Ca2Cd4Zn3Ga (P-4m2) | DFT-PBEsol | formation energy: -0.20 eV per atom
Zn3Pb5Se4Te4 (#8) | DFT-PBEsol | volume: 33.1 Å³ per atom
LaCoPb6 (#123) | DFT (LDA) | density of states within about 0.2 eV of the Fermi level: 0.780 states/eV per atom
CrSiO3 (#51), moments aligned ↑↑↓ | r2SCAN+rVV10 | net magnetic moment: 0.27 μB per atom
TiMoFe2As4 (#6), same cell size and shape as CrMoFe2As4 | HISS | net magnetic moment: 0.75 μB per atom
Al5InP2As4 (#156) | hybrid DFT (HSE06) | theoretical smallest direct gap: 2.045 eV | hole mass (harmonic mean over directions): 0.309 m_e
Cu2GeTe3 (#9) | PET-OMAD-S (machine-learned potential) | volume: 26.4 Å³ per atom
Sr3BiO6 (R-3), -1% uniaxial strain along [0001] | DFT (r2SCAN) | mean transverse strain: 0.197 %
AlB2-type TiB2 | DFT (LDA) | volume: 8.2 Å³ per atom [expt.: volume = 8.59 Å³/atom (diffraction)]
TiSiGe (#38) | hybrid DFT (HSE06) | volume: 14.9 Å³ per atom
Pb5SnS5Se (#6) | PET-MAD-S 1.6 (machine-learned potential) | lowest optical phonon at the zone centre (negative if imaginary): 28.03 cm⁻¹
HfTi2Ta2N5 (#166) | DFT-PBEsol | theoretical band gap: 0.00 eV
HfFe2 (Fd-3m), spins tetrahedral | DFT (LDA) | net magnetic moment: 0.00 μB per atom [expt.: HfFe2 (MgCu2 type, Fd-3m): saturation moment per atom = 0.973 μB]
Sr2FeTaO6 (#123), biaxial ε_∥ = +3%, (001) plane | DFT (r2SCAN) | density of states within about 0.2 eV of the Fermi level: 0.103 states/eV per atom | spin polarisation near the Fermi level: -56.25 % | largest spin moment on one atom: 4.110 μB | energy relative to the unstrained cell: 22.95 meV/atom | mean in-plane stress, positive in tension: 9.478 GPa
M'-LuTaO4, biaxial ε_∥ = +1%, (100) plane | mBJ | mean electron effective mass: 2.70 electron masses
ScPbIO6 (P312) | hybrid DFT (HSE06) | theoretical smallest direct gap: 3.326 eV | median energy of the optical transitions: 9.159 eV
Mg2Cu3ZnS6 (#10) | r2SCAN+D3(BJ) | density of states within about 0.4 eV of the Fermi level: 0.343 states/eV per atom
AuInS2 (#84), biaxial ε_∥ = +1%, (001) plane | hybrid DFT (HSE06) | mean electron effective mass: 1.13 electron masses
WAu5 (#189) | DFT-PBEsol | volume: 16.9 Å³ per atom
ordered Rb0.5K0.5CO (#63) | hybrid DFT (HSE06) | longest distance from O to its first shell of neighbours: 1.299 Å
C5H14ClN3 (#14), under an applied pressure of 2 GPa | DSH | theoretical band gap: 8.04 eV
Sr3SiO (Pnma), +2.25% shear strain between [010] and [001] | PBEsol0 | theoretical band gap: 1.34 eV [expt.: unstrained Sr3SiO (Pnma): band gap = 0.84 eV (powder, diffuse reflectance)]
Al6As5Sb (P3m1) | MACE-MPA-0+D3(BJ) (machine-learned potential) | formation energy: -0.35 eV per atom
Ru3Co3Ni2 (#71), same cell size and shape as Fe3Co3Ni2 | DFT (r2SCAN) | theoretical band gap: 0.00 eV
Pt2Ag (I4/mmm) | rSCAN | density of states within about 0.4 eV of the Fermi level: 0.997 states/eV per atom
Ca2Nb2O7 (#12), biaxial ε_∥ = -1%, (001) plane | DFT (r2SCAN) | volume: 15.9 Å³ per atom [expt.: unstrained Ca2Nb2O7 (Pna21): volume = 12.73 Å³/atom (293 K, diffraction)]
wurtzite AlAs (P63mc), +2% uniaxial strain along [0001] | rSCAN | hole mass (harmonic mean over directions): 0.312 m_e | energy relative to the unstrained cell: 4.150 meV/atom | uniaxial stress, positive in tension: 2.913 GPa
GeH2 (#62) | hybrid DFT (HSE06) | theoretical band gap: 0.00 eV
BaPtO3 (#182) | hybrid DFT (HSE06) | theoretical band gap: 3.78 eV
Pb4HgS4Te (#87) | hybrid DFT (HSE06) | theoretical band gap: 0.00 eV
TaMo15 (#221), biaxial ε_∥ = +1%, (001) plane | DFT (r2SCAN) | density: 10.52 g/cm³ | mean distance to the nearest neighbour: 2.740 Å | shortest distance from Ta to its first shell of neighbours: 2.765 Å | longest distance from Ta to its first shell of neighbours: 2.765 Å | strain normal to the (001) plane: -0.554 %
NiAu2 (#65), chemically ordered, Amm2 | SCAN | energy relative to the I4/mmm order: 40.30 meV/atom